First-principles data

Formula & Space group & System & Method & Calculated electronic band gap [eV] & measured \\
\hline
elpasolite Cs₂KInF₆ & Fm3̄m & - & PBE0 & 8.50 & - \\
K₂PtS₂ & Immm & - & DFT-HSE06 & 2.41 & - \\
NaAuBr₄ & P4̄2c & - & DFT-HSE06 & 2.22 & - \\
Na2WO4 & Fd-3m & - & DD-r²SCANH with spin-orbit coupling & 8.87 & - \\
TaV6Ge6 & P6/mmm & - & DFT-r2SCAN & 0.00 & - \\
BaSc2Se4 & Cmcm & - & G0W0 with spin-orbit coupling & 1.78 & - \\
NaLiSb₂O₆ & C2/m & - & DFT-HSE06 & 4.78 & - \\
β-CsBiS₂ & P2₁/c & - & HSEsol & 2.32 & band gap = 1.43 eV (β, CsSbS2 type) \\
tantalum oxytrifluoride & P2₁ & - & DFT-HSE06 & 6.04 & - \\
NiAs-type titanium monoselenide & P6₃/mmc & - & DFT-r2SCAN & 0.00 & - \\
lutetium oxyselenide & P3̄m1 & - & DFT-HSE06 & 3.06 & - \\
Cu₆TaVS₈ & P4̄m2 & - & DFT-HSE06 & 2.16 & - \\
PdSeCl & C2/m & - & DFT-HSE06 & 1.39 & - \\
BaAl₂Se₂S₂ & F222 & - & DFT-HSE06 & 4.42 & - \\
TiVB₄ & Pmmm & NSP calculation & DFT-r2SCAN & 0.00 & - \\
Li5CdSnSb & R3m & - & DFT-HSE06 & 0.13 & - \\
BaCeO3 & Cmcm & - & DFT-r2SCAN & 2.49 & BaCeO3 (Pnma): band gap = 4.1 eV (optical absorption) \\
ZrBeC & P6̄m2 & - & DFT-PBEsol & 0.00 & - \\
Li2SiTeO6 & R3 & - & DFT-HSE06 & 5.60 & - \\
Co₂Cr₉S₁₆ & R3m & - & DFT-r2SCAN & 0.00 & - \\
BaSr₂Au₂As₂ & Immm & - & DFT-PBE & 0.00 & - \\
ScSb₂S₄I & P2₁/m & - & r²SCAN+rVV10 & 1.53 & - \\
Na2Y2SnTe5 & R3m & - & DFT-HSE06 & 1.36 & - \\
BiTiSbO₆ & P312 & - & DFT-HSE06 & 3.09 & - \\